With r2SCAN+rVV10, we obtain for HoBiSe3 (R3m) a K_0 of 35 GPa.

With DFT (r2SCAN), we obtain for PrPt5 (P6/mmm) a K_0 of 199 GPa.

Calculations on KSr2Si4O10F (P-1) with DFT (r2SCAN) yield a K_0 of 69 GPa.

Calculations on Fe2Pt3Al (Cmmm) with DFT (r2SCAN) yield a K_0 of 212 GPa.

Calculations on Ba2PN3 (Cmce) with DFT (r2SCAN) yield a K_0 of 86 GPa.

Calculations on MgSb2O4 (P4_2/mbc) with DFT (r2SCAN) yield a K_0 of 57 GPa.

With DFT (r2SCAN), we obtain for Y2OS2 (P21/c) a K_0 of 96 GPa.

Calculations on HfNbN (P4/nmm) with DFT (r2SCAN) yield a K_0 of 220 GPa.

Calculations on CuAl35As36 (P-3m1) with DFT (r2SCAN) yield a K_0 of 93 GPa.

With r2SCAN+U, we obtain for spinel cobalt ferrite (Fd-3m) a K_0 of 183 GPa. Experimentally, CoFe2O4 (Fd-3m) has a bulk modulus of 179.4 GPa (inverse spinel, 298 K, reciprocal of compressibility).

With r2SCAN+rVV10, we obtain for Rb2HgSe2 (Ibam) a K_0 of 22 GPa.

Calculations on B2 LaTl with DFT (r2SCAN) yield a K_0 of 52 GPa.

Calculations on Y2Rh3Sn5 (Cmc2_1) with DFT (PBEsol) yield a K_0 of 114 GPa.

Calculations on PbSn2As2 (R-3m) with r2SCAN+rVV10 yield a K_0 of 53 GPa.

With DFT (r2SCAN), we obtain for ordered Hf1.5Ti0.5N (Pm) a K_0 of 201 GPa.

With r2SCAN+rVV10, we obtain for Ti5AgSn3 (P63/mcm) a K_0 of 121 GPa.

Calculations on BiS2 (bismuth disulfide) (C2/m) with r2SCAN+rVV10 yield a K_0 of 38 GPa. Experimentally, it has a bulk modulus of 35.5 GPa (monoclinic high-pressure phase, powder XRD in diamond anvil cell).

With r2SCAN+rVV10, we obtain for Sc4Sb2O (I4/mmm) a K_0 of 94 GPa.

Calculations on Dy5GeSe4 (I4/m) with r2SCAN+rVV10 yield a K_0 of 86 GPa.

With r2SCAN+rVV10, we obtain for gamma-CuI (F-43m) a K_0 of 47 GPa. Experimentally, it has a bulk modulus of 36.6 GPa (powder, high-pressure neutron diffraction).

Calculations on Li2Nb4O11 (C2/c) with DFT (r2SCAN) yield a K_0 of 148 GPa.

With DFT (r2SCAN), we obtain for TiVN (P4/nmm) a K_0 of 242 GPa.

With DFT (r2SCAN), we obtain for TaIr2Zn (I4/mmm) a K_0 of 274 GPa.

With DFT (r2SCAN), we obtain for Sr3Al3Ge2SbO14 (P321) a K_0 of 109 GPa.